First-principles data

transition-state theory on r2SCAN+rVV10 gives the etch step (*O)Si(CH3)3 + HF(g) → *OH + SiF(CH3)3(g) (HF breaking the last Si-O back bond) on α-cristobalite SiO2(101) with 2.4 -OSi(CH3)3 nm⁻² and 2.4 OH nm⁻² (1.63 nm² surface cell) (remark: this method missed its lab check on barriers) a log10 r (r in s⁻¹ per free site) from the gas phase at 1 Torr, 25 °C of -10.5, a log10 r (r in s⁻¹ per free site) from the gas phase at 1 Torr, 250 °C of -5.1, a log10 r (r in s⁻¹ per free site) from the gas phase at 1 Torr, 600 °C of -2.1, a lg(k/s⁻¹) at 25 °C, reactant already adsorbed of -9.9, a lg(k/s⁻¹) at 250 °C, reactant already adsorbed of -0.2 and a lg(k/s⁻¹) at 600 °C, reactant already adsorbed of 4.9.
RPBE on rescaled rev-vdW-DF2 geometries predicts that Cu-doped Ru(10-10) (one substitutional dopant, site 3.0 Å below the surface) (remark: the same calculation in rev-vdW-DF2 missed its lab check on pure metals) has an E_f(Cu_Ru) with respect to solid Cu and Ru of 0.92 eV and an energy of the impurity at this site relative to the same kind of site 4.6 Å deep (negative means more stable here) of 0.13 eV.
r2SCAN+rVV10 on rev-vdW-DF2 geometries predicts that an ordered monolayer of the phosphonic acid C6H7O3P (R-PO(OH)2 → RPO3H* + ½ H2, R = phenyl) on bare (100)-oriented copper surface (remark: not checked against measurements; a small difference, which magnifies errors; at one density or more, a proton has passed between the heads, so the equation gives their average form) has a reaction energy per additional molecule as coverage goes from 4.51 to 5.26 nm⁻² (negative if favourable) of -0.7 eV.
scalar-relativistic LDA gives an isolated I⁰–Xe⁰ atom pair (lowest electronic state found, relative to the separated-atom limit) (remark: not checked against measurements) an E_int at R = 2.4 Å of 2.157 eV, an E_int at R = 2.6 Å of 0.725 eV, an E_int at R = 2.8 Å of 0.054 eV, an E_int at R = 3 Å of -0.221 eV, an E_int at R = 3.25 Å of -0.299 eV and an E_int at R = 3.5 Å of -0.262 eV.
r2SCAN + T-matrix and Boltzmann transport predicts that S on Ge's site in diamond-cubic Ge (Fd-3m) (neutral, 1e20 defects/cm³) (remark: this method missed its lab check; rough, as its electronic state depends on the k-points; sensitive to a small gap between the defect's levels) has an average phonon-defect scattering rate at 0.5 THz due to the mass difference only of 0.0033 ns⁻¹, an average phonon-defect scattering rate at 1 THz due to the mass difference only of 0.056 ns⁻¹, an average phonon-defect scattering rate at 1.5 THz due to the mass difference only of 0.34 ns⁻¹, an average phonon-defect scattering rate at 2 THz due to the mass difference only of 2.2 ns⁻¹, an average phonon-defect scattering rate at 3 THz due to the mass difference only of 13 ns⁻¹ and an average phonon-defect scattering rate at 4 THz due to the mass difference only of 13 ns⁻¹.
ωB97M-V//ωB97X-D3(BJ) gives the gas-phase dissociative electron attachment e⁻ + Te(SiMe3)Cl → TeCl + SiMe3⁻ (remark: not checked against measurements) a thermochemical threshold at 0 K of 1.98 eV.
ωB97M-V//PBE0-D3(BJ) predicts that the gas-phase reaction As(OtBu)3 → As(OH)(OtBu)2 + Me2C=CH2 (remark: not checked against measurements) has an enthalpy of activation at 298 K (one step) of 218.7 kJ/mol, a Δ‡G (one step, 298 K, 1 bar) of 213 kJ/mol, a Δ‡G (one step, 500 K, 1 bar) of 210 kJ/mol and a Δ‡G (one step, 700 K, 1 bar) of 207 kJ/mol.
r²SCAN gives SnRhHf (P-62c) an a of 7.329 angstrom and a unit-cell parameter c of 7.217 angstrom. Experimentally, it has a = 7.32, c = 7.148 Å (single crystal, single-crystal X-ray diffraction).
scalar-relativistic MP2 gives an isolated Rh⁰–Ba⁰ atom pair (lowest state identified, atoms colliding head-on, vs. initial relative kinetic energy) (remark: not checked against measurements; far from CCSD(T), as second order isn't enough) a distance of closest approach at 1 eV of 1.756 angstrom, a distance of closest approach at 3 eV of 1.709 angstrom and a distance of closest approach at 10 eV of 1.602 angstrom.
r²SCAN predicts that an In atom (neighbours O at 2.12, 2.13, 2.18 and 2.32 Å; nearest metal Ga at 2.97 Å; 1.69 Å from the defect) with the most spin in its sphere at an O vacancy holding one H (charge 0; as H on metal; the missing O was bonded to 1 In, 1 Ga and 1 Zn; nearest metals In at 1.7 Å, Zn at 2.2 Å, Zn at 3.2 Å, In at 3.4 Å and Ga at 3.4 Å) in low-density amorphous InGaZnO4 (4.75 g/cm³) (remark: a learned potential made the glass; this form is never the stable one in HSE06) has an integrated s spin density within the atom's PAW sphere of 0.176 electrons, a np↑ − np↓ within the atomic PAW sphere of 0.097 electrons and a d contribution to the atomic spin moment inside the PAW sphere of -0.001 electrons.
transition-state theory with Eckart tunneling on PBE0-D3(BJ)//ωB97X-D3(BJ) predicts that TiF4 + SiCl3 → TiF3 + SiCl3F (abstraction, gas phase) (remark: not checked against measurements) has a log10 rate constant (cm3 molecule-1 s-1, 100 °C, high-P limit) of -18.8, a log10 rate constant (cm3 molecule-1 s-1, 200 °C, high-P limit) of -17.8, a log10 rate constant (cm3 molecule-1 s-1, 300 °C, high-P limit) of -17.2 and a log10 rate constant (cm3 molecule-1 s-1, 400 °C, high-P limit) of -16.7.
transition-state theory on HSE06-D3(BJ)//r2SCAN+rVV10 gives dichlorobis(cyclopentadienyl)hafnium adsorbed on hydroxylated m-ZrO2(-111) with 4.5 bridging OH/nm² (A = 1.33 nm², P = 10 Pa) (remark: not checked against measurements; includes a rearrangement of the surface) a common logarithm of the fraction of sites occupied by the intact molecule at equilibrium at 250 °C, disregarding reactions of 0.0.
transition-state theory with Eckart tunneling on PBE0-D3(BJ)//ωB97X-D3(BJ) gives the gas-phase reaction H2O + Si(OCH3)(OSiH3)3 → Si(OH)(OSiH3)3 + CH3OH (second reactant: a molecular model of a methoxy group; surface modeled: silica) (remark: not checked against measurements) a log10 rate constant (cm3 molecule-1 s-1, 100 °C, high-P limit) of -54.3, a log10 rate constant (cm3 molecule-1 s-1, 200 °C, high-P limit) of -45.9, a log10 rate constant (cm3 molecule-1 s-1, 300 °C, high-P limit) of -40.3 and a log10 rate constant (cm3 molecule-1 s-1, 400 °C, high-P limit) of -36.4.
r2SCAN+rVV10 predicts that the band of the umbrella of CH3 bonded to Si (2 modes per cell) at the reacting site after the step N-H* + SiMe3Cl → N-SiMe2Cl* + CH4 on β-Si3N4(0001) covered with NH2 (6.0 nm⁻²) and NH (6.0 nm⁻²) (cell area 1.5 nm²) (remark: not checked against measurements; the product may have lower forms) has an infrared intensity I⊥ (per cell, field perpendicular to the surface plane) of 11 km/mol.
r2SCAN-D4//PBE0-D3(BJ) predicts that the gas-phase reaction MgCp(SiH3) → MgCp + SiH3 (remark: not checked against measurements) has a reaction enthalpy for bond cleavage at 298 K of 237.8 kJ/mol.
transition-state theory on HSE06-D3(BJ)//r2SCAN+rVV10 gives the reaction C4H12NOSi* + H2O → C4H13NOSi + OH* at a full inhibitor layer of bis(dimethylamino)dimethylsilane (bound by SiMe2(NMe2)2 + H* → SiC4H12N* + C2H7N; 3.1 per nm²) on amorphous Ta2O5 with 4.7×10¹⁴ OH/cm² (A = 1.27 nm², P = 10 Pa) (remark: r2SCAN+rVV10 missed its lab check on layers' densities and losses; one patch of a glass that a learned potential made; the slab has a lower form) an Arrhenius activation energy for product desorption into the gas phase at 250 °C of 0.65 eV and a log10 of the desorption rate constant of the gaseous product in s⁻¹ at 250 °C of 11.8.